DFT results

crystal	method	mean atomic volume [Å³ per atom]	experiment
α-BiFeO₃	GGA-PBE	13	volume = 12.36 Å³/atom (296 K, diffraction)